Simulation summary

In experiments on PtSb2 (Pa-3), the band gap is 0.1 eV (indirect, approximate, optical absorption). Within rev-vdW-DF2, pyrite-type platinum diantimonide (Pa3̄) is found to have a calculated VBM–CBM gap of 0.0 eV. As measured, TlBr (Pm-3m) has a band gap of 2.68 eV. Within BEEF-vdW, CsCl-type thallium bromide (Pm3̄m) is found to have a calculated VBM–CBM gap of 2.2 eV. Experimentally, As (amorphous) has a band gap of 1.18 eV (300 K). α-arsenic was studied in r2SCAN0 (remark: it relaxed far from the starting structure), where its calculated VBM–CBM gap equals 1.9 eV. Measurements on TiOBr (Pmmn) find a band gap of 1.65 eV (bulk). TiOBr (titanium oxybromide) (Pmmn) (on the r2SCAN+U+rVV10 structure) was studied in r2SCAN with its own U and V, where its calculated VBM–CBM gap equals 3.8 eV. Within G₀W₀@PBE, Zn2MoO4(TeO3) (P21) (on the r2SCAN structure) is found to have a calculated VBM–CBM gap of 5.6 eV. Experiment gives TlCl (Pm-3m) a band gap of 3.2 eV (single crystal, luminescence excitation spectra). B2 thallium chloride (on the r2SCAN+rVV10 structure) was studied in HSE06, changed by as much as spin-orbit coupling changes the semilocal one, where its calculated VBM–CBM gap equals 2.1 eV. Experimentally, GeI2 (P-3m1) has a band gap of 2.59 eV (optical measurement). Within HSE, CdI2-type GeI2 (P-3m1) (on the r2SCAN+rVV10 structure) is found to have a calculated VBM–CBM gap of 2.6 eV. Experiment gives ZnAs (Pbca) a band gap of 0.9 eV (diffuse reflectance). Within r²SCAN, ZnAs (zinc monoarsenide) (Pbca) is found to have a calculated VBM–CBM gap of 0.6 eV. Within HSE, Bi₂WO₆ (bismuth tungstate) (Pca2₁) is found to have a calculated VBM–CBM gap of 3.5 eV. Experiment gives CdSe (P63mc) a band gap of 1.73 eV (bulk). wurtzite cadmium selenide (P6₃mc) (on the r2SCAN+rVV10 structure) was studied in mTASK, where its calculated VBM–CBM gap equals 2.4 eV. Experimentally, Tb4GaSbS9 (Aea2) has a band gap of 2.44 eV (orthorhombic). Tb4GaSbS9 (Aea2) was studied in BEEF-vdW (remark: 4f levels left out), where its calculated VBM–CBM gap equals 2.3 eV. double perovskite lanthanum magnesium titanate was studied in vdW-DF3-opt2, where its calculated VBM–CBM gap equals 3.2 eV.